Simulation summary

Mg₂CdZnO₄ [No. 123], -1% uniaxial strain along [110] / HSE06@PBE / calculated band gap: 1.67 eV
La₂RuAlO₆ [No. 87], -0.5% biaxial strain in the (001) plane / SevenNet-0 (machine-learned potential) / energy relative to the unstrained cell: 0.439 meV/atom / mean in-plane stress, positive in tension: -1.231 GPa
ordered ZnTe₀.₇₅S₀.₂₅ [No. 9], P1 order with 42% unlike pairs / PBE+D3(BJ) / mean electron mass: 0.12 m_e
cubic BaSnO₃ [No. 221] / PBEsol / shear modulus (Hill average): 96.82 GPa / Young's modulus (Hill average): 239.0 GPa / Poisson's ratio (Hill average): 0.234 / longitudinal speed of sound in a polycrystal: 6.249 km/s / transverse speed of sound in a polycrystal: 3.682 km/s; vs measured: shear modulus = 99.9 GPa (cubic, ceramic, 298 K, about 95% dense), Young's modulus = 244 GPa (cubic, ceramic, 298 K, about 95% dense), Poisson's ratio = 0.22 (cubic, ceramic), longitudinal speed of sound = 6.373 km/s (polycrystal, 95% dense, ultrasonic pulse-echo), transverse speed of sound = 3333 m/s (cubic perovskite)
CoGe [No. 194] / PBE (remark: doubtful: it includes the strain energy of another functional's geometry) / energy of formation: -0.13 eV/atom
Hg5Se4Te [I-4m2], -3% uniaxial strain along [001], other dimensions held / r2SCAN / energy relative to the unstrained cell: 5.070 meV/atom / uniaxial stress, positive in tension: -1.737 GPa
RuCoSi₄ [No. 166], at 10 GPa / PBE / density of states within about 0.2 eV of the Fermi level: 0.299 states/eV per atom
PdSi [No. 198] / PBEsol / volume: 14.1 Å³/atom; vs measured: PdSi (Pnma): volume = 14.51 Å³/atom (diffraction)
TiSnS2Se2, sheet / PBE / calculated band gap: 0.00 eV
Cu₂InGaS₄ [No. 82] / PBE / volume: 20.5 Å³/atom
Mg₂GeSiO₆ [No. 146], -1.2% biaxial strain in the (0001) plane / PBEsol / hole mass (harmonic mean over directions): 1.886 m_e / energy relative to the unstrained cell: 4.528 meV/atom / mean in-plane stress, positive in tension: -6.198 GPa
ordered Ge₀.₂₅Si₀.₇₅ [No. 160], -1.5% biaxial strain in the (0001) plane / SevenNet-l3i5 (machine-learned potential) / volume: 20.8 Å³/atom
zinc-blende Si₀.₅Ge₀.₅, +1.6% biaxial strain in the (110) plane / PET-MAD-S 1.6 (machine-learned potential) / volume: 21.9 Å³/atom
Pb2TiSnO6 [I4/mmm] / PBEsol / volume: 12.8 Å³/atom
LaCuOTe [P4/nmm] / PBE (remark: doubtful) / static permittivity: 23.2
HfVNb₂N₄ [No. 10] / r2SCAN / density of states within about 0.2 eV of the Fermi level: 0.570 states/eV per atom